DFT results

According to PBEsol, ScP in P63/mmc (remark: doubtful) has a mean density of states in a window of roughly ±0.2 eV centred on EF of 0.075 states/eV per atom.
According to PBE, molybdenum mononitride (MoN) in #194 has a mean density of states in a window of roughly ±0.2 eV centred on EF of 0.399 states/eV per atom.
According to r²SCAN+D3(BJ), GaAlNP in #25 ((001)-plane biaxial strain: -2%) (remark: doubtful) has a mean density of states in a window of roughly ±0.2 eV centred on EF of 0.034 states/eV per atom.
At the PBE level, Mn₃Ge in #221 shows a mean density of states in a window of roughly ±0.2 eV centred on EF of 1.159 states/eV per atom, a Fermi velocity averaged over the Fermi surface of 1.864 10⁵ m/s, a spin polarisation near the Fermi level of 48.40 %, a maximum spin magnetic moment on a single atom of 1.779 μB, a polarization-averaged intraband plasma energy of 3.494 eV and a product of resistivity and electron mean free path, averaged over directions of 9.876 10⁻¹⁶ Ω m². As measured, it has an ordered moment of 0.87 μB (powder, for Mn, saturation magnetisation per Mn).
According to RPBE, La₂WTe₆ in #148 (at 1.5 GPa) has a mean density of states in a window of roughly ±0.2 eV centred on EF of 0.697 states/eV per atom.
According to r²SCAN+rVV10, TiTa₂W₂Cr in #12 has a mean density of states in a window of roughly ±0.2 eV centred on EF of 0.392 states/eV per atom.
According to LDA, Au5HI4 in I4/mmm (on the lattice of Au5HBr4) has a mean density of states in a window of roughly ±0.2 eV centred on EF of 0.079 states/eV per atom.
According to PBEsol, YPtCu4 in F-43m has a mean density of states in a window of roughly ±0.2 eV centred on EF of 0.602 states/eV per atom.
At the PBE+D3(BJ) level, LaZrBr₂ in #160 ((0001)-plane biaxial strain: +1%) (remark: doubtful: the average over energy may be far from the value at the Fermi level itself, and can even change the other way) shows a mean density of states in a window of roughly ±0.2 eV centred on EF of 1.144 states/eV per atom.
According to PBEsol, Ba₂TaSnO₆ in #123 ((001) plane strained biaxially by +3.6%, remaining dimensions unchanged) has a mean density of states in a window of roughly ±0.2 eV centred on EF of 0.096 states/eV per atom and a mean in-plane stress σ∥ (positive = tensile) of 11.21 GPa.
At the PBE level, Ta2WCrN2 in P4mm shows a mean density of states in a window of roughly ±0.2 eV centred on EF of 0.283 states/eV per atom.
At the PBEsol level, ordered W₀.₅Mo₀.₅N in #164 (+1.5% shear deformation between [11̄00] and [0001]) shows a mean density of states in a window of roughly ±0.2 eV centred on EF of 0.431 states/eV per atom, a Fermi velocity averaged over the Fermi surface of 7.452 10⁵ m/s, an energy relative to the unstrained structure of 2.078 meV per atom and a tangential stress of 4.500 GPa.
According to r²SCAN, WTiO₄ in #65 (+1.12% shear deformation between [100] and [010]) has a mean density of states in a window of roughly ±0.2 eV centred on EF of 0.578 states/eV per atom.
According to LDA, rock-salt TiC in Fm-3m (at 7.5 GPa) has a mean density of states in a window of roughly ±0.2 eV centred on EF of 0.148 states/eV per atom, a polarization-averaged intraband plasma energy of 3.566 eV and a product of resistivity and electron mean free path, averaged over directions of 23.65 10⁻¹⁶ Ω m².
At the PBE level, TiMo in #65 (-2.4% axial strain in the [010] direction) shows a mean density of states in a window of roughly ±0.2 eV centred on EF of 1.310 states/eV per atom, a Fermi velocity averaged over the Fermi surface of 4.201 10⁵ m/s, an energy relative to the unstrained structure of 4.404 meV per atom and a uniaxial tensile stress (negative in compression) of -3.303 GPa.
At the PBEsol level, La2Pt3Pd3 in P-4m2 (remark: doubtful) shows a mean density of states in a window of roughly ±0.2 eV centred on EF of 0.538 states/eV per atom.
According to PBE, TaWCN in #25 has a mean density of states in a window of roughly ±0.2 eV centred on EF of 0.092 states/eV per atom.
At the LDA level, CsCl-type LuAu ((001)-plane biaxial strain: +2%) (remark: doubtful: the k-mesh, or the interpolation on it, may be too coarse) shows a mean density of states in a window of roughly ±0.2 eV centred on EF of 0.500 states/eV per atom.
According to PBEsol, TiTaCo6 in P4/mmm (+2% uniaxial strain along [100]) has a mean density of states in a window of roughly ±0.2 eV centred on EF of 1.150 states/eV per atom, an energy relative to the unstrained structure of 3.346 meV per atom and a uniaxial tensile stress (negative in compression) of 4.657 GPa.
According to PBE+D3(BJ), CdGeP2 in R3m (on the lattice of PbGeP2) has a mean density of states in a window of roughly ±0.2 eV centred on EF of 0.388 states/eV per atom and a Fermi velocity averaged over the Fermi surface of 3.431 10⁵ m/s.
At the PBE level, inverse Heusler Mn₂RuSi in #216 (remark: doubtful) shows a mean density of states in a window of roughly ±0.2 eV centred on EF of 0.335 states/eV per atom, a Fermi velocity averaged over the Fermi surface of 2.320 10⁵ m/s, a spin polarisation near the Fermi level of 89.64 % and a maximum spin magnetic moment on a single atom of 2.644 μB.
At the PBE level, PbHgSSe in #25 (remark: doubtful) shows a mean density of states in a window of roughly ±0.2 eV centred on EF of 0.102 states/eV per atom.
According to PBEsol, In₂CTe in #160 ((0001) plane strained biaxially by +2%, remaining dimensions unchanged) has a mean density of states in a window of roughly ±0.2 eV centred on EF of 0.018 states/eV per atom, an energy relative to the unstrained structure of 8.269 meV per atom and a mean in-plane stress σ∥ (positive = tensile) of 2.669 GPa.
At the optB88-vdW level, LaYPt₄Si₄ in #65 (-0.5% axial strain in the [100] direction) shows a mean density of states in a window of roughly ±0.2 eV centred on EF of 0.370 states/eV per atom.